Li4PCl (R-3m, No. 166), -1.5% (0001) biaxial strain | DFT-PBEsol (remark: without LO-TO splitting) | maximum zone-center phonon frequency (no LO-TO splitting): 499 1/cm
ordered Mg0.25Cd0.25Zn0.5Te (Cm, No. 8) | MACE-MPA-0 (machine-learned potential) (remark: without LO-TO splitting) | maximum zone-center phonon frequency (no LO-TO splitting): 239 1/cm
bismuth ruthenium scandium oxide (BiRuSc2O6) (R3, No. 146) | SevenNet-l3i5 (machine-learned potential) (remark: without LO-TO splitting) | maximum zone-center phonon frequency (no LO-TO splitting): 553 1/cm
rock-salt tantalum monocarbide (Fm-3m, No. 225) | RPBE (remark: without LO-TO splitting) | maximum zone-center phonon frequency (no LO-TO splitting): 530 1/cm
Na2SiBrI5 (I4mm, No. 107) | DFT-r2SCAN (remark: without LO-TO splitting) | maximum zone-center phonon frequency (no LO-TO splitting): 336 1/cm
RbK2Mn2F7 (I4/mmm), +1.5% biaxial strain in the (001) plane, other dimensions held | DFT-r2SCAN (remark: not the ground state; without LO-TO splitting) | maximum zone-center phonon frequency (no LO-TO splitting): 407 1/cm
spinel cadmium aluminum oxide | DFT-PBEsol (remark: without LO-TO splitting) | maximum zone-center phonon frequency (no LO-TO splitting): 764 1/cm
ordered CuCl0.5I0.5 (R-3m, No. 166) | PET-OMat-S (machine-learned potential) (remark: without LO-TO splitting) | maximum zone-center phonon frequency (no LO-TO splitting): 171 1/cm
ordered W0.5Mo0.5S1.5Se0.5 (P3m1, No. 156), -1.5% (0001) biaxial strain | PBE+D3(BJ) (remark: without LO-TO splitting) | maximum zone-center phonon frequency (no LO-TO splitting): 468 1/cm
CuPt-ordered In0.5Ga0.5P (R3m, No. 160), +1% (0001) biaxial strain | DFT (LDA) (remark: without LO-TO splitting) | maximum zone-center phonon frequency (no LO-TO splitting): 358 1/cm [measured: unstrained In0.5Ga0.5P (alloy, F-43m): highest zone-centre phonon 372 cm⁻¹ (infrared transmission)]
strontium scandium niobium oxide (Sr2ScNbO6) (Amm2, No. 38) | MACE-MPA-0 (machine-learned potential) (remark: without LO-TO splitting) | maximum zone-center phonon frequency (no LO-TO splitting): 764 1/cm
ordered Sn0.25Si0.75C (P-43m, No. 215), +1.6% strain applied along the [111] axis | DFT-r2SCAN (remark: without LO-TO splitting) | maximum zone-center phonon frequency (no LO-TO splitting): 798 1/cm
Cu2O (R-3m), +2.4% uniaxial strain along [1-100] | DFT-PBEsol (remark: without LO-TO splitting) | maximum zone-center phonon frequency (no LO-TO splitting): 690 1/cm [measured: unstrained Cu2O (cuprite, Pn-3m): highest zone-centre phonon 605 cm⁻¹ (single crystal, infrared reflectance with Kramers-Kronig transformation)]
iron cobalt fluoride (FeCoF4) (Cmmm, No. 65) | DFT-PBE (remark: doubtful; without LO-TO splitting) | maximum zone-center phonon frequency (no LO-TO splitting): 436 1/cm
lanthanum hexaboride (Pm-3m, No. 221) | DFT-PBEsol (remark: without LO-TO splitting) | maximum zone-center phonon frequency (no LO-TO splitting): 1292 1/cm [measured: highest zone-centre phonon 1242 cm⁻¹ (A1g mode, Raman)]
GeSi5 (Pmma, No. 51), at 3 GPa | GFN1-xTB (tight binding) (remark: without LO-TO splitting) | maximum zone-center phonon frequency (no LO-TO splitting): 468 1/cm
Hg2STe (P3m1), +1% biaxial strain in the (0001) plane | DFT-PBEsol (remark: without LO-TO splitting) | maximum zone-center phonon frequency (no LO-TO splitting): 233 1/cm
lithium orthoantimonate (Pmn21, No. 31) | RPBE (remark: without LO-TO splitting) | maximum zone-center phonon frequency (no LO-TO splitting): 660 1/cm
hexagonal chromium disilicide, +1.2% strain applied along the [0001] axis | DFT-PBEsol (remark: without LO-TO splitting) | maximum zone-center phonon frequency (no LO-TO splitting): 475 1/cm [measured: unstrained CrSi2 (P6422): highest zone-centre phonon 456 cm⁻¹ (single crystal, 295 K, circularly polarised Raman)]
MoS2, sheet, +2.4% biaxial strain in its plane | DFT (LDA) (remark: without LO-TO splitting) | maximum zone-center phonon frequency (no LO-TO splitting): 466 1/cm
Mg4ZnO5 (R-3m) | SevenNet-l3i5+D3(BJ) (machine-learned potential) (remark: without LO-TO splitting) | maximum zone-center phonon frequency (no LO-TO splitting): 634 1/cm
bismuth telluride chloride (P63mc, No. 186), +1.6% (0001) biaxial strain | PBE+D3(BJ) (remark: without LO-TO splitting) | maximum zone-center phonon frequency (no LO-TO splitting): 188 1/cm
ordered Cd0.5Zn0.5O (P3m1, No. 156) | DFT (LDA) (remark: without LO-TO splitting) | maximum zone-center phonon frequency (no LO-TO splitting): 581 1/cm
Sc5YN6 (C2/m) | PET-MAD-S 1.6+D3(BJ) (machine-learned potential) (remark: without LO-TO splitting) | maximum zone-center phonon frequency (no LO-TO splitting): 672 1/cm